| crystal | symmetry | case | method | remark | result | experiment |
|---|---|---|---|---|---|---|
| tetragonal MgTiRu2 | P4/mmm | - | r2SCAN | - | (ρλ)_ab 7.637 10⁻¹⁶ Ω m²; (ρλ)_c 5.979 10⁻¹⁶ Ω m² | - |
| B3 aluminium arsenide | - | - | PET-OMat-S (machine-learned potential) | - | volume 23.6 Å^3/atom | volume = 22.67 Å³/atom (diffraction) |
| hexagonal Y4InAl | P-6m2 | - | PET-OMat-S (machine-learned potential) | - | C44 31.55 GPa; Poisson's ratio (Hill) 0.283; polycrystalline longitudinal sound velocity 4.207 km/s; shear sound speed (polycrystalline) 2.313 km/s; θD^el 254.4 K | - |
| trigonal InAl5AsSb5 | P3m1 | - | HSE06 | - | calculated lowest direct bandgap 1.158 eV | - |
| trigonal Be2HgZnSe4 | P3m1 | - | r2SCAN | - | me* 0.15 m0 | - |
| orthorhombic BaCaIr2Ge6 | Amm2 | - | optPBE-vdW | - | volume 21.1 Å^3/atom | - |
| trigonal PbSi2CGe2 | P3m1 | - | HISS | - | bulk modulus 94 GPa | - |
| rhombohedral Sn5S2Se2Te | R3m | - | PBEsol | doubtful: differences from other cells or methods may come from unequal k-meshes, smearings or other settings | lowest ω_opt(Γ) (< 0 if imaginary) 21.62 cm^-1 | - |
| K4IClBr2 | I-4 | +2.25% biaxial strain in the (001) plane | HSE06 | - | calculated lowest direct bandgap 4.986 eV | - |
| tetragonal YPd6Al | P4/mmm | - | PBEsol | - | C33 208.3 GPa; C44 84.93 GPa; Poisson's ratio (Hill) 0.348; polycrystalline longitudinal sound velocity 4.852 km/s; shear sound speed (polycrystalline) 2.341 km/s; θD^el 314.2 K | - |
| YNaSTe | R3m | - | PBEsol | - | calculated VBM–CBM gap 1.05 eV | - |
| monoclinic InAl2P3 | Cc | - | r2SCAN | - | volume 22.1 Å^3/atom | - |